Formula; Symmetry; System; Functional; Result; measured
ilmenite-type magnesium metagermanate; R-3; -; LDA; "cell parameter a 4.919 Å; c lattice constant 13.60 Å; theoretical density 5.065 g/cc; ⟨dNN⟩ 1.887 Å; average nearest-neighbor distance around Ge (CN = 6) 1.901 Å"; a = 4.933, c = 13.734 Å (ilmenite type, high-pressure phase), density 4.97 g/cm³ (ilmenite)
ThGeSe; I4/mmm; substitutional In on the Ge site, sublattice concentration 1/10; r2SCAN; "cell parameter a 4.073 Å; c lattice constant 17.70 Å; average bond length at the dopant site (8 nearest neighbors) 3.057 Å; change in average atomic volume 0.934 %"; -
Al8Se5S3; Pm; substitutional Cd on the Al site (site 7 of 8), sublattice concentration 1/16; PBE+D3(BJ); "cell parameter a 6.394 Å; unit-cell edge length b 3.693 Å; c lattice constant 15.89 Å; average bond length at the dopant site (4 nearest neighbors) 2.612 Å; change in average atomic volume -0.153 %"; -
Si5C3Ge2; Imm2; substitutional Ga on the Si site (site 3 of 3), doped with 10% gallium; PBEsol; "cell parameter a 3.245 Å; unit-cell edge length b 17.11 Å; c lattice constant 5.025 Å; average bond length at the dopant site (2 nearest neighbors) 2.048 Å; change in average atomic volume 0.930 %"; -
rock-salt cadmium sulfide; -; -; PBE; "cell parameter a 5.501 Å; theoretical density 5.766 g/cc; ⟨dNN⟩ 2.750 Å; average nearest-neighbor distance around S (CN = 6) 2.750 Å"; "a = 5.464 Å (powder); CdS (greenockite, hexagonal, P63mc): density 4.82 g/cm³"
ScNi2Si2; I4/mmm; -; PBE; "cell parameter a 3.820 Å; c lattice constant 9.596 Å; theoretical density 5.181 g/cc; ⟨dNN⟩ 2.409 Å; shortest interatomic distance 2.276 Å"; a = 3.806, c = 9.579 Å (tetragonal)
Li4PbSe2I2; P4/mmm; -; PBE; "cell parameter a 4.721 Å; c lattice constant 11.49 Å"; -
B2 rhodium aluminide; Pm-3m; substitutional Ga on the Rh site, sublattice concentration 1/16; PBE; "cell parameter a 3.013 Å; average bond length at the dopant site (8 nearest neighbors) 2.658 Å; change in average atomic volume 1.082 %"; -